According to r2SCAN+rVV10, Sn2Sb (tin antimonide) [R-3m] has a mass density of 5.90 g cm⁻³, an energy relative to competing phases of 30 meV/atom, a cohesive energy of the solid of 3.22 eV per atom and a DOS(E_F) of 0.09 per eV per atom.
According to DFT-r2SCAN, the (001) surface of Y2O2Te [I4/mmm] has an ionization energy of 6.16 eV.
Measurements on VO2 (monoclinic M1, P21/c) find a bulk modulus of 194 GPa (single crystal, 300 K, single-crystal XRD equation of state). At the DFT-r2SCAN level, VO2 (vanadium oxide) [C2/m] shows a K_0 of 187 GPa.
According to DFT-r2SCAN, Ag2MgSnO4 [C2/m] has a net magnetic moment μ of 0.00 μB/atom.
According to DFT-r2SCAN, the (21-1) surface plane of Li3CaSbO5 [P-1] has an ionization energy of 5.43 eV.
According to r2SCAN+rVV10, the (31-1) surface plane of Bi2O5 (bismuth oxide) [C2/c] has a surface energy σ of 0.61 J/m².
According to DFT-r2SCAN, the (211) surface plane of CsMgBr3 (cesium magnesium bromide) [Pm-3m] has a surface energy σ of 0.17 J/m².
According to r2SCAN+rVV10, Sr3Se8 (strontium selenide) [P21/c] has a K_0 of 35 GPa.